First-principles data

Experiment gives BaSe (Fm-3m) a volume of 35.94 Å³/atom (diffraction). We ran r2SCAN meta-GGA on rock-salt barium selenide (Fm3̄m) and found that its cell volume per atom is 36.7 Å³/atom.